DFT results

Measurements on BiSBr (Pnma) find a band gap of 1.88 eV (SbSI type). Measurements on BiSBr (Pnma) find a smallest direct gap of 1.97 eV (nanostructure, diffuse reflectance). demicheleite-(Br) (bismuth sulfobromide) was studied in HSE06, where its calculated minimum vertical gap between the valence and conduction bands equals 2.82 eV, its calculated Eg^SOC equals 2.05 eV and its calculated smallest direct gap including spin–orbit coupling (SOC) equals 2.11 eV. Within r2SCAN+rVV10, monoclinic BaAgI₃ (C2/m) is found to have an effective mass of electrons of 0.50 mₑ. Within HSE06, orthorhombic KCuMnS₂ (Cmme) is found to have a calculated minimum vertical gap between the valence and conduction bands of 3.03 eV. Within r²SCAN, monoclinic MnRuPt₆ (C2/m) is found to have a mean atomic volume of 15.0 Å3/atom. Within r²SCAN, YPt8Ag3 (R3m) is found to have a shortest Pt–Pt distance of 2.64 Å, a minimum platinum–silver bond distance d_min of 2.99 Å and a minimum yttrium–platinum bond distance d_min of 3.10 Å. Within r²SCAN, tetragonal CsLu(BH₄)₄ (I4₁/a) is found to have an electric field gradient Vzz at Cs of -2.30 ×10²¹ V/m², a ηQ(Cs) of 0.00, an abs(CQ) for Cs of 0.190 MHz, a highest nuclear quadrupole resonance frequency of cesium of 0.041 MHz, an electric field gradient Vzz at Lu of 2.67 ×10²¹ V/m² and a ηQ(Lu) of 0.00. monoclinic Sc₃Pt₄Al₇ (C2/m) was studied in r²SCAN, where its ħω_p equals 3.68 eV, its root-mean-square Fermi velocity equals 4.50 ×10⁵ m/s, its product of electrical resistivity ρ and carrier mean free path λ equals 17.4 ×10⁻¹⁶ Ω m², its minimum unscreened plasma frequency equals 2.40 eV, its ωp,max equals 4.88 eV and its best-axis ρλ equals 10.2 ×10⁻¹⁶ Ω m². monoclinic Gd₂Te₄O₁₁ (C2/c) was studied in r²SCAN, where its Néel temperature equals 1.6 K, its mean-field critical temperature equals 4.5 K, its Curie-Weiss temperature θCW equals -4.3 K, its width of the magnon spectrum equals 0.33 meV and its fastest spin-wave speed equals 0.16 km/s. Within r2SCAN+rVV10, Ba3GaSb3 (Cmce) is found to have a band center ε_5s − E_VBM of occupied Sb states of -8.38 eV, a Sb 5p PDOS per atom integrated over occupied states of 4.5 and a band center ε_5p − E_VBM of occupied Sb states of -1.41 eV. MoFe₂ Laves phase was studied in r²SCAN, where its perceptual lightness L* equals 83, its colour parameter a* equals 0.00, its b* value equals 0.00 and its C* value in CIELAB color space equals 0.00. Within r²SCAN, rhombohedral Ta₆W (R-3) is found to have a reflectance at a wavelength of 450 nm of 45 %, a reflectance at a wavelength of 550 nm of 43 %, a reflectance at a wavelength of 633 nm of 45 % and a reflectance at a wavelength of 650 nm of 47 %. Within r²SCAN, LaB2O4Br (P-1) is found to have a minimum boron–oxygen bond distance d_min of 1.33 Å, a minimum lanthanum–oxygen bond distance d_min of 2.41 Å and a minimum boron–bromine bond distance d_min of 2.98 Å. Li3Pb (Fm-3m) was studied in r²SCAN, where its interband ε2 at 3 eV equals 25 and its interband ε2 at 5 eV equals 4.4. Within r²SCAN, TaVRh (Amm2) is found to have a Ta 5d PDOS per atom integrated over occupied states of 3.9, a band center ε_5d − EF of occupied Ta states of -2.27 eV, a V 3d PDOS per atom integrated over occupied states of 3.9, a band center ε_3d − EF of occupied V states of -1.94 eV, a Rh 4d PDOS per atom integrated over occupied states of 8.2 and a band center ε_4d − EF of occupied Rh states of -3.56 eV. Within r²SCAN, Sc10Si3Sb3 (P-62m) is found to have a mean atomic volume of 21.2 Å3/atom. Measurements on GdI2 (P63/mmc) find a saturation moment per atom of 2.44 μB (bulk). rhombohedral GdI₂ (gadolinium diiodide) (R3m) was studied in r2SCAN+rVV10, where its magnetic moment per atom equals 2.67 Bohr magnetons per atom. orthorhombic Ba₇P₃N (Cmcm) was studied in HSE06, where its calculated bandgap energy equals 0.00 eV. orthorhombic Cs₂SnP₂ (Ibam) was studied in r2SCAN+rVV10, where its effective mass of electrons equals 1.00 mₑ. Within r2SCAN+rVV10, orthorhombic La₂ZnInSe₅ (Cmc2₁) is found to have a band center ε_5s − EF of occupied In states of -4.65 eV, an In 5p PDOS per atom integrated over occupied states of 1.4, a Se 4p PDOS per atom integrated over occupied states of 4.6 and a band center ε_4p − EF of occupied Se states of -3.50 eV. Within r²SCAN, IrZn2Al (I4/mmm) is found to have an abs. cross section per particle volume (small sphere in water, 400–700 nm) of 12 μm²/μm³ and an abs. cross section per particle volume (small sphere in water, 700–1350 nm) of 8.8 μm²/μm³. monoclinic Sr₃Zn₄Ga₂ (C2/m) was studied in r²SCAN, where its Zn 3d PDOS per atom integrated over occupied states equals 10, its band center ε_3d − EF of occupied Zn states equals -7.29 eV, its Ga 4s PDOS per atom integrated over occupied states equals 1.7, its band center ε_4s − EF of occupied Ga states equals -5.95 eV, its Ga 4p PDOS per atom integrated over occupied states equals 3.5 and its band center ε_4p − EF of occupied Ga states equals -1.50 eV. Within r2SCAN+rVV10, orthorhombic CsBi₂Cl₇ (Cmmm) is found to have an electron DOS effective mass of 0.58 mₑ, an effective density of states in the conduction band at 300 K of 1.1e+19 cm⁻³, an energy distance from the lowest conduction band to the next of 0.54 eV, a valence-band hole effective mass of 0.54 mₑ, a valence-band density-of-states effective mass of 0.81 mₑ and a valence band effective density of states Nv at 300 K of 1.8e+19 cm⁻³. Within r²SCAN, monoclinic Mg₃Ag₆Ga₂ (C2/m) is found to have an abs. cross section per particle volume (small sphere in water, 400–700 nm) of 12 μm²/μm³ and an abs. cross section per particle volume (small sphere in water, 700–1350 nm) of 3.2 μm²/μm³. Within r²SCAN, hexagonal Zr₃CoNi₂Al₃ (P-62m) (remark: metallic, and in good metals electrons carry most of the heat) is found to have a bulk-to-shear modulus ratio of 2.43, a longitudinal elastic wave velocity (vl) of 6.10 km/s, a sound velocity vT (shear mode) of 3.14 km/s, a Debye-averaged speed of sound of 3.52 km/s, a ΘD of 418 K and a glass limit of κ_lat of 1.1 W/(m·K).